1. In2LiSbTe2 in I-4m2: r²SCAN (remark: without LO-TO splitting) highest zone-center phonon 314 cm-1
2. wurtzite CdO, +4.5% biaxial strain in the (10-10) plane, other dimensions held: DFT-LDA (remark: without LO-TO splitting) highest zone-center phonon 407 cm-1 [measured: unstrained CdO (rocksalt, Fm-3m): highest zone-centre phonon 262 cm⁻¹ (infrared measurements)]